Within vdW-DF-cx, rock-salt NaF in Fm-3m, no. 225 (+1% uniaxial strain along [110]) is found to have a volume of 13.2 Å³ per atom. Experimentally, unstrained NaF (Fm-3m) has a volume of 12.49 Å³/atom (341 K, diffraction).

Within DFT-r2SCAN, Pt8GeSi7 in Pm (-2.25% biaxial strain in the (010) plane) is found to have a volume of 15.0 Å³ per atom.

Within HSE06@PBE, trigonal Ge2Ga2O5 in P-3m1, no. 164 (at 0.5 GPa) is found to have a calculated band gap of 1.45 eV.

InGaNAs in P3m1 was studied in PET-OMat-S (machine-learned potential), where its energy of formation equals 0.18 eV per atom.

Within PBE+U, tetragonal rubidium scandium titanium oxide (RbScTi2O6) in I-42m, no. 121 is found to have a calculated band gap of 2.27 eV.

Within PET-OMat-S (machine-learned potential), monoclinic ordered In0.125Al0.875N in Cm, no. 8 (+1.6% uniaxial strain along [100]) is found to have an energy relative to the unstrained cell of 2.551 meV/atom and a uniaxial stress, positive in tension of 4.539 GPa.

tetragonal ordered PbGe0.5Si0.5O4 in I-4, no. 82 was studied in SevenNet-l3i5 (machine-learned potential), where its volume equals 11.6 Å³ per atom.

Within WC, WMoN2 in P-3m1 (+2.4% biaxial strain in the (10-10) plane, other dimensions held) is found to have a calculated band gap of 0.00 eV.

zinc-blende HfC in F-43m was studied in DFT-PBEsol, where its Poisson's ratio (Hill average) equals 0.438. Experimentally, HfC (Fm-3m) has a Poisson's ratio of 0.18 (298 K).

trigonal TiSi2C3 in P3m1, no. 156 was studied in PET-OMat-S (machine-learned potential), where its shear modulus (Hill average) equals 74.27 GPa, its Young's modulus (Hill average) equals 196.3 GPa, its elastic constant C11 equals 367.1 GPa, its elastic constant C12 equals 97.16 GPa, its elastic constant C13 equals 82.97 GPa and its elastic constant C33 equals 392.5 GPa.

A 2D sheet of manganese bismuth telluride (MnBi2Te4) was studied in LDA+U, where its ionization potential equals 5.12 eV.

Within DFT-PBEsol, orthorhombic ordered Sn0.25Ge0.5Si0.25O2 in Pmm2, no. 25 is found to have an energy relative to the Imm2 order of 1.584 meV/atom.